Simulation summary

Within rVV10, SnBi<sub>2</sub>Se<sub>2</sub>Te<sub>2</sub> [R3m] is found to have an a-axis lattice constant of 4.383 angstrom, a length of lattice vector c of 41.16 angstrom, a density ρ of 6.909 g/cm3, a mean NN distance of 3.010 angstrom, a shortest Bi–neighbor distance in the first coordination shell of 2.930 angstrom and a distance from Bi to its farthest first-shell neighbor of 3.259 angstrom. Within DD-RSH-CAM, pyrochlore Sc2Si2O7 [Fd-3m] (-1% biaxial strain in the (111) plane) is found to have a theoretical electronic band gap of 7.60 eV. Within HSE06 hybrid DFT, TiO<sub>2</sub> [C2/m] (on the lattice of HfO2) (remark: without LO-TO splitting) is found to have a highest Γ-point phonon frequency of 697 1/cm. Measurements on unstrained TiO2 (P42/mnm) find a highest zone-centre phonon of 828 cm⁻¹ (300 K, polarised Raman). BeSe [P-3m1] was studied in B1WC, where its theoretical electronic band gap equals 3.82 eV. When BeSe (F-43m) is measured, the band gap is 4.0 eV.